DFT results

Within LDA, GaNi$_{2}$Co (space group P4/mmm, tetragonal) is found to have a magnetic moment of 0.41 μB per atom.
Within PET-OMat-S (machine-learned potential), Ti$_{2}$YGe$_{2}$ (space group I4/mmm, tetragonal) is found to have a lowest optical phonon at the zone centre (negative if imaginary) of 127.7 cm⁻¹.
Within HSE06, ringwoodite (Mg$_{2}$SiO$_{4}$) (under biaxial strain of +3% in the (110) plane, other dimensions fixed) is found to have a computed band gap of 6.20 eV. In the lab, unstrained Mg2SiO4 (forsterite, Pnma) shows a band gap of 8.8 eV.
Cu$_{3}$AgNi (space group R3m, rhombohedral) was studied in PBEsol, where its bulk modulus equals 164 GPa.
Within r²SCAN, GaAl3N4 (space group C2/m) (at 8 GPa) is found to have a longest distance from Ga to its first shell of neighbours of 2.059 Å and a change in volume of -2.764 %.
Within PBEsol, ZnSe (space group I4/m) (remark: without LO-TO splitting) is found to have a highest zone-center phonon of 261 cm⁻¹. Experimentally, ZnSe (zinc blende, F-43m) has a highest zone-centre phonon of 205 cm⁻¹ (powder, 300 K, Raman scattering).
Within optPBE-vdW, C14 WBe$_{2}$ is found to have a volume of 10.6 Å³ per atom.
Within r²SCAN, Au$_{6}$PdAg (space group I4/mmm, tetragonal) is found to have a formation energy of -0.07 eV per atom.
Within B3PW91, CuSbTe (space group C2/c, monoclinic) (remark: doubtful) is found to have a computed smallest direct gap of 0.723 eV.
B$_{2}$NP (space group P3m1, trigonal) was studied in HSEsol, where its volume equals 8.6 Å³ per atom.
AuIr$_{3}$ (space group R-3m, rhombohedral) was studied in r²SCAN, where its lowest optical phonon at the zone centre (negative if imaginary) equals 58.25 cm⁻¹.
InCu$_{4}$Co (space group F-43m, cubic) was studied in LDA (remark: not the ground state), where its volume equals 12.3 Å³ per atom.